Calculated properties

We ran DFT (PBEsol) on orthorhombic ordered Mg0.2Cd0.2Hg0.6Te in Imm2 and found that its lowest zone-center optical phonon frequency (negative if imaginary) is 20.24 cm⁻¹.
When hexagonal ordered Ta0.5Nb0.5C in P-6 is calculated with r2SCAN meta-GGA, the density of states N(E) averaged over approximately EF ± 0.4 eV is 0.479 states/eV per atom.
When CoGaAl in F-43m is calculated with SevenNet-l3i5 (machine-learned potential) (remark: without LO-TO splitting), the maximum zone-center phonon frequency (no LO-TO splitting) is 259 cm⁻¹.
When trigonal RbAu3Se2 in P-3m1 (-0.75% [0001] uniaxial strain) is calculated with DFT (PBE), the lowest zone-center optical phonon frequency (negative if imaginary) is 25.82 cm⁻¹, the direction-averaged optical dielectric constant is 5.667, the orientationally averaged refractive index in the long-wavelength limit is 2.381 and the signed birefringence (nε − nω) is -0.431.
When rhombohedral ordered PbZr0.5Ti0.5O3 in R3m is calculated with r2SCAN+rVV10 (remark: doubtful: it includes the strain energy of another functional's geometry), the formation energy is -2.72 eV/atom.
We ran DFT (PBEsol) on cubic Mo2Rh in Fm-3m and found that its theoretical density is 9.444 g cm⁻³, its nearest-neighbor distance averaged over all atoms is 2.563 angstrom, its length of lattice vector a is 5.919 angstrom and its average Rh-site bond length (8 nearest neighbors) is 2.563 angstrom.
We ran MACE-MPA-0 (machine-learned potential) on HfNb2O6 in I4/mmm and found that its atomic volume is 10.8 A^3/atom.
We ran DFT (PBEsol) on HfMoN2 in P-3m1 and found that its density of states N(E) averaged over approximately EF ± 0.2 eV is 0.264 states/eV per atom and its average band velocity magnitude at EF is 3.949 10⁵ m/s.
We ran RPBE on rock-salt germanium selenide and found that its formation energy is -0.14 eV/atom. As measured, GeSe (Pnma) has a formation enthalpy of -50.3 kJ/mol (298.15 K, fluorine combustion calorimetry).
When Pb2GeSiO8 in Pmmm is calculated with SevenNet-l3i5 (machine-learned potential) (remark: without LO-TO splitting), the maximum zone-center phonon frequency (no LO-TO splitting) is 733 cm⁻¹.
When dreyerite (bismuth vanadate) (P = 9 GPa) is calculated with DFT (PBEsol), the length of lattice vector a is 7.116 angstrom, the lattice parameter c is 6.338 angstrom, the theoretical density is 6.703 g cm⁻³, the nearest-neighbor distance averaged over all atoms is 1.802 angstrom, the minimum distance from O to its nearest neighbors is 1.702 angstrom and the longest O–neighbour distance in the first coordination sphere is 1.702 angstrom. Experiment gives BiVO4 (dreyerite, I41/amd) at ambient pressure a density of 6.25 g/cm³ (X-ray). Experiment gives BiVO4 (dreyerite, zircon type, I41/amd) at ambient pressure a = 7.303 Å (single crystal, X-ray diffraction).
When Fe2CoPd in P4/mmm (-1.5% biaxial strain in the (001) plane) is calculated with EAM (force field), the lowest zone-center optical phonon frequency (negative if imaginary) is 122.3 cm⁻¹.
We ran DFT-LDA on cubic ordered Zn0.5Cd0.5Al2O4 in F-43m and found that its electron effective mass m* is 0.33 m₀.
We ran r2SCAN+rVV10 on WTa3STe7 in Pm and found that its atomic volume is 25.7 A^3/atom.
We ran DFT (PBEsol) on AlBNP in P3m1 (-3% biaxial strain in the (0001) plane) and found that its harmonic mean of the directional hole effective masses is 0.388 m₀, its strain-induced change in total energy is 30.07 meV/atom and its mean in-plane stress σ∥ (positive = tensile) is -14.75 GPa.
We ran DFT (PBE) on monoclinic Zn4SbB3O10 in Cm (+3% uniaxial deformation along [100], cell otherwise fixed) and found that its strain-induced change in total energy is 4.697 meV/atom and its uniaxial stress σ (positive in tension) is 4.564 GPa.
We ran MACE-MPA-0+D3(BJ) (machine-learned potential) on cubic ordered Ba0.5Ca0.5TiO3 in Fm-3m and found that its formation energy is -3.30 eV/atom.
We ran DFT (PBEsol) on NbVO5 in Cm (+1.6% biaxial strain in the (001) plane) and found that its harmonic mean of the directional hole effective masses is 2.108 m₀, its strain-induced change in total energy is 6.580 meV/atom and its mean in-plane stress σ∥ (positive = tensile) is 5.206 GPa.
We ran DFT (PBE) on tetragonal ordered Hg0.75Zn0.25Te in P-4m2 and found that its formation energy is -0.26 eV/atom.
We ran r2SCAN+rVV10 on monoclinic ZrPtSe4 in C2/m and found that its theoretical density is 6.950 g cm⁻³, its nearest-neighbor distance averaged over all atoms is 2.576 angstrom, its length of lattice vector a is 13.51 angstrom, its unit cell dimension b is 3.746 angstrom, its lattice parameter c is 6.191 angstrom and its angle between the a and c axes of the conventional cell is 113.2 °.
We ran r2SCAN+rVV10 on Mg2HgZnO4 in P4/mmm and found that its density of states N(E) averaged over approximately EF ± 0.2 eV is 0.086 states/eV per atom.
We ran DFT (PBEsol) on tetragonal BaPbHf2O6 in P4/mmm and found that its atomic volume is 14.3 A^3/atom.
We ran DFT (PBE) on monoclinic InGaAlP3 in Cm and found that its average P-site bond length (4 nearest neighbors) is 2.449 angstrom.
We ran r2SCAN meta-GGA on cubic aluminum nitride (AlN) in F-43m (-1% [001] uniaxial strain) and found that its atomic volume is 10.4 A^3/atom. Measurements on unstrained AlN (P63mc) find a volume of 10.43 Å³/atom (diffraction).
We ran DFT (PBE) on a sheet of Nb3WS4Se4 (+1% uniaxial strain in its plane, at right angles to a shortest lattice vector) and found that its density of states N(E) averaged over approximately EF ± 0.2 eV is 0.603 states/eV per atom.
When trigonal Sn6S5Se in P-3m1 is calculated with PET-OMAD-S (machine-learned potential), the bulk modulus K is 60 GPa.
When trigonal HfSi3C2Ge2 in P3m1 (P = 12 GPa) is calculated with DFT (PBEsol), the density of states N(E) averaged over approximately EF ± 0.2 eV is 0.418 states/eV per atom.
When γ-copper(I) iodide is calculated with GFN1-xTB (tight binding), the harmonic mean of the directional hole effective masses is 0.826 m₀, the arithmetic mean of the Voigt and Reuss shear moduli is 16.98 GPa, the E_VRH is 46.03 GPa, the c11 is 66.46 GPa and the c12 is 46.50 GPa. In experiments on it, the hole mass is 1.4 m_e (γ), the C11 is 45.1 GPa (sphalerite) and the C12 is 30.7 GPa (sphalerite).
We ran DFT (PBEsol) on YInO3 in R3c and found that its c33 is 175.3 GPa, its c44 is 57.70 GPa, its VRH Poisson's ratio is 0.331, its polycrystalline longitudinal sound velocity is 6.032 km s⁻¹, its shear sound speed (polycrystalline) is 3.032 km s⁻¹ and its Debye temperature from elastic constants is 425.2 K.
When hexagonal close-packed thallium is calculated with PBE+D3(BJ), the (ρλ)_ab is 12.84 10⁻¹⁶ Ω m² and the product of resistivity and electron mean free path along the c direction is 8.874 10⁻¹⁶ Ω m².
We ran r2SCAN meta-GGA on Mg6Zn2CN in P4/mmm (-0.8% biaxial strain in the (100) plane) and found that its density of states N(E) averaged over approximately EF ± 0.2 eV is 0.319 states/eV per atom.
We ran PET-OMat-S (machine-learned potential) on Mg2SSe in P-4m2 (+1.2% biaxial strain in the (001) plane) and found that its strain-induced change in total energy is 1.044 meV/atom and its mean in-plane stress σ∥ (positive = tensile) is 0.546 GPa.